Computed values

compound & space group & case & functional & remark & result & measured \\
\hline
α-cristobalite silica & P4₁2₁2, #92 & +3.38% shear strain between [110] and [001] & PBEsol & - & m_h* (harmonic average over directions) 1.808 m₀; strain-induced change in total energy 3.787 meV atom⁻¹; shear stress σ_s 2.401 GPa & - \\
Fe₂Co₂Pt & R3m, #160 & - & PBEsol & - & volume 12.0 Å³ per atom & - \\
ordered Zr₀.₂Ti₀.₈N & Immm, #71 & +2% biaxial strain in the (001) plane & GFN1-xTB (tight binding) & - & volume 9.6 Å³ per atom & - \\
AgNaO & P4/nmm, #129 & - & MACE-MPA-0 (machine-learned potential) & - & volume 15.4 Å³ per atom & AgNaO (I-4m2): volume 17.37 Å³/atom (diffraction) \\
ordered Ta₀.₆Nb₀.₄C & Cm, #8 & - & PBEsol & - & volume 11.3 Å³ per atom & - \\
In₂VPO₈ & Amm2, #38 & +3.6% biaxial strain in the (001) plane & r2SCAN & - & longest center-to-vertex distance in the In coordination polyhedron 2.345 angstrom; strain perpendicular to the (001) plane -3.052 % & - \\
Cd₅Al₃ & F222, #22 & - & PET-OMat-S (machine-learned potential) & without LO-TO splitting & top zone-centre optical mode 203 cm-1 & - \\
Co₃Al & P-3m1, #164 & - & EAM (force field) & - & volume 11.6 Å³ per atom & - \\
Si & I-43m & at 0.5 GPa & GLLB-SC & - & calculated energy band gap 2.26 eV & Si (cubic, Fd-3m) at ambient pressure: band gap 1.11 eV \\
InAuO & Cmme, #67 & -3% biaxial strain in the (100) plane & PBEsol & - & longest center-to-vertex distance in the Au coordination polyhedron 2.011 angstrom; strain perpendicular to the (100) plane 4.342 % & - \\
ZrPCl & P-4m2, #115 & at 1 GPa & MACE-MPA-0 (machine-learned potential) & - & volume 22.6 Å³ per atom & - \\
TiSnS₄ & P3m1, #156 & at 1 GPa & PBE+D3(BJ) & doubtful: the gap is so narrow that the bands may be inverted & m_h* (harmonic average over directions) 0.668 m₀ & - \\
Ta₂MoOs & Fm-3m, #225 & - & PBEsol & - & DOS within ~0.2 eV of E_F 0.281 states/eV per atom; average Fermi velocity 5.254 10⁵ m/s & - \\
Hf₁₀CrSb₅ & I422, #97 & - & PBE & - & maximum atom-resolved spin moment 0.280 Bohr magnetons & - \\
palladium ditelluride (PdTe₂) & Pa-3, #205 & at 1 GPa & PBEsol & - & a-axis length 6.574 angstrom; ρ_calc 8.454 g/cc; mean distance to the closest neighbouring atom 2.715 angstrom; minimum distance from Te to its nearest neighbors 2.715 angstrom; longest center-to-vertex distance in the Te coordination polyhedron 2.971 angstrom; volume change -1.051 % & PdTe2 (CdI2 type, P-3m1) at ambient pressure: density 8.29 g/cm³ (polycrystal) \\
cuprous chromite (CuCrO₂) & C2/m, #12 & - & PBE & - & volume 11.0 Å³ per atom & CuCrO2 (R-3m): volume 10.91 Å³/atom (diffraction) \\
ordered Cd₀.₅Hg₀.₅S & F-43m, #216 & - & MACE-MPA-0+D3(BJ) (machine-learned potential) & - & formation energy -0.44 eV/atom & - \\
NbAg & Pmma, #51 & - & PET-OMAD-S (machine-learned potential) & - & formation energy 0.29 eV/atom & - \\
SiC₃O₈ & C2, #5 & - & r2SCAN & doubtful: it includes the strain energy of another functional's geometry & formation energy -1.41 eV/atom & - \\
CaGa₅ & F-43m, #216 & at 1 GPa & PET-MAD-S 1.6 (machine-learned potential) & - & volume 19.3 Å³ per atom & - \\
Ta₅As₄ & I4/m, #87 & - & SCAN & - & calculated energy band gap 0.00 eV & - \\
AlBNAs & R3m, #160 & -0.75% biaxial strain in the (0001) plane & PBE & - & strain-induced change in total energy 1.661 meV atom⁻¹; average in-plane normal stress (+ tensile, − compressive) -2.903 GPa & - \\
ordered W₀.₅Mo₀.₅GeSi & Cm, #8 & -3% biaxial strain in the (010) plane & SevenNet-l3i5 (machine-learned potential) & - & strain-induced change in total energy 26.37 meV atom⁻¹; average in-plane normal stress (+ tensile, − compressive) -10.12 GPa & - \\
GeSi2O6 & C2 & - & LDA & - & a-axis length 8.520 angstrom; unit-cell parameter b 4.849 angstrom; c-axis length 5.449 angstrom; ρ_calc 3.316 g/cc; mean distance to the closest neighbouring atom 1.631 angstrom; ∠(a, c) of the conventional cell 90.62 ° & - \\